First-principles data

GFN1-xTB (tight binding) predicts that ordered In0.5Al0.5P0.5As0.5 (No. 156) has a volume per atom of 23.7 Å³ per atom.

PET-OMAD-S (machine-learned potential) gives LaLuAl2O6 (P4/mmm) (at 2.5 GPa) a volume per atom of 10.3 Å³ per atom.

PBEsol predicts that ordered Sc0.625Al0.375N (No. 166) (pressurized to 8 GPa) has a volume per atom of 9.8 Å³ per atom.

PBEsol predicts that PtNiSi (No. 216) (pressurized to 10 GPa) has a volume per atom of 13.6 Å³ per atom.

PET-OMat-S (machine-learned potential) gives MgLa2Ge2 (No. 127) a volume per atom of 26.2 Å³ per atom.

SevenNet-l3i5 (machine-learned potential) gives Ru2FeNiSi8 (No. 160) a volume per atom of 13.9 Å³ per atom.

PET-OMat-S (machine-learned potential) gives MnFe3Pd2Pt2 (No. 99) (-3.6% uniaxial strain parallel to [001]) a volume per atom of 14.1 Å³ per atom.

PBE predicts that MnSe (No. 166) has a volume per atom of 19.6 Å³ per atom. Experimentally, MnSe (P63mc) has a volume of 24.70 Å³/atom (diffraction).

PBE gives VO2 (No. 87) a volume per atom of 12.2 Å³ per atom. Measurements on VO2 (P21/c) find a volume of 9.79 Å³/atom (diffraction).

PBEsol gives NbSb2 (C2/m) (-1.6% biaxial strain in the (010) plane) a volume per atom of 21.7 Å³ per atom. Experiment gives unstrained NbSb2 (C2/m) a volume of 22.35 Å³/atom (diffraction).

GFN1-xTB (tight binding) predicts that ordered Sn0.125Ge0.875 (No. 8) ((001) plane strained biaxially by +1%) has a volume per atom of 25.4 Å³ per atom.

PBEsol gives WCrO4 (No. 113) ((110) plane strained biaxially by -1.5%) a volume per atom of 9.9 Å³ per atom.

LDA gives ordered Si0.5Ge0.5 (No. 164) ((0001) plane strained biaxially by +4.5%) a volume per atom of 22.2 Å³ per atom.

PBE gives antiperovskite Mn3ZnC (No. 221) a volume per atom of 11.6 Å³ per atom.

PBE gives In3Sn2 (No. 12) a volume per atom of 27.4 Å³ per atom.

GFN1-xTB (tight binding) predicts that In3AlGa2N6 (No. 157) (+3% uniaxial strain parallel to [0001]) has a volume per atom of 15.1 Å³ per atom.

PBEsol predicts that Al3P2As (No. 44) (+1% uniaxial strain parallel to [001]) has a volume per atom of 21.3 Å³ per atom.

PBEsol predicts that antiperovskite Co3ZnC has a volume per atom of 10.1 Å³ per atom.

PET-OMAD-S (machine-learned potential) gives C11b WSi2 a volume per atom of 13.4 Å³ per atom. Experimentally, it has a volume of 13.48 Å³/atom (diffraction).

PBEsol gives ordered CdS0.5Se0.5 (No. 156) ((11-20) plane strained biaxially by -1.5%) a volume per atom of 26.1 Å³ per atom.

PBE gives TiWO5 (No. 107) (pressurized to 10 GPa) a volume per atom of 16.5 Å³ per atom.

GFN1-xTB (tight binding) gives zinc-blende GaN (F-43m) (+2% biaxial strain in the (110) plane) a volume per atom of 13.3 Å³ per atom. When unstrained GaN (P63mc) is measured, the volume is 11.52 Å³/atom (diffraction).

PET-OMat-S (machine-learned potential) gives InF3 (No. 167) a volume per atom of 16.2 Å³ per atom. As measured, it has a volume of 15.19 Å³/atom (diffraction).

PBE predicts that Er2CoSn2 (C2/m) has a volume per atom of 22.8 Å³ per atom.